- orthorhombic lithium metastannate in Cmmm, uniaxially strained by +2.4% along [100]: rigid-ion Morse (force field) V/N 10.5 Å³ per atom
- rhombohedral tetraaluminium tricarbide in R-3m: PBEsol0 V/N 11.3 Å³ per atom; vs observed: volume 11.42 Å³/atom (diffraction)
- trigonal ordered Al₀.₅Ga₁.₅NAs in P3m1: DFT-PBEsol V/N 16.6 Å³ per atom
- orthorhombic Ra₃BaO₄ in Cmmm: DFT-PBEsol V/N 22.3 Å³ per atom
- monoclinic ordered Hf₀.₂Ti₀.₈S₂ in C2/m: rVV10 V/N 20.2 Å³ per atom
- rhombohedral ordered In₀.₅Al₂.₅N₂Sb in R3: DFT (r2SCAN) V/N 17.7 Å³ per atom
- RbYS2 in R-3m: SCAN V/N 27.3 Å³ per atom; vs observed: volume 26.95 Å³/atom (302 K, diffraction)
- monoclinic KTlPdClBr₃ in Pm: r²SCAN+SOC V/N 33.2 Å³ per atom
- tetragonal LaCr₂Si₂C in P4/mmm: hybrid DFT (HSE06) V/N 14.2 Å³ per atom
- rutile-type ZrO2 in P42/mnm: MACE-MPA-0 (machine-learned potential) V/N 13.3 Å³ per atom; vs observed: ZrO2 (P21/c): volume 11.88 Å³/atom (diffraction)
- rhombohedral InGa₂BAs₄ in R3m, biaxially strained by -0.8% in the (0001) plane: GFN1-xTB (tight binding) V/N 21.4 Å³ per atom
- triclinic ordered Ba₀.₅Sr₀.₅PbBr₄ in P-1: rVV10 V/N 37.0 Å³ per atom
- EuGe2-type barium silicide, 2 GPa: PET-OMAD-S (machine-learned potential) V/N 23.7 Å³ per atom; vs observed: BaSi2 (P-3m1) at ambient pressure: volume 25.20 Å³/atom (diffraction)
- orthorhombic SrZn₂GeSi in Fmm2: PET-OMAD-S (machine-learned potential) V/N 19.1 Å³ per atom
- orthorhombic RuAl₂ in Fddd, biaxially strained by -1% in the (100) plane: MACE-MPA-0 (machine-learned potential) V/N 13.6 Å³ per atom
- orthorhombic CdBe₄S₂Se₃ in Imm2, uniaxially strained by -1.5% along [010]: PET-OMat-S (machine-learned potential) V/N 18.0 Å³ per atom
- MgCd3S2Se2 in Pm: SCAN+rVV10 V/N 26.0 Å³ per atom
- rhombohedral Pb₃HgSe₃Te in R3m: DFT (r2SCAN) V/N 29.1 Å³ per atom
- orthorhombic IrNi₅ in Cmmm: SevenNet-l3i5 (machine-learned potential) V/N 11.4 Å³ per atom
- orthorhombic Hf₂Ta₂CN₂ in Imm2: HISS V/N 12.6 Å³ per atom
- trigonal ordered Rb₀.₅Na₀.₅CuSe in P-3m1: DFT-PBEsol V/N 22.5 Å³ per atom
- fluorite-type strontium dichloride in Fm-3m, biaxially strained by +2.4% in the (111) plane: DFT-PBEsol V/N 28.1 Å³ per atom; vs observed: unstrained SrCl2 (Fm-3m): volume 28.30 Å³/atom (diffraction)
- Zr8In in I4/mmm: DFT-PBEsol V/N 22.0 Å³ per atom
- In2GaP2Sb in Cm: DFT (r2SCAN) V/N 26.5 Å³ per atom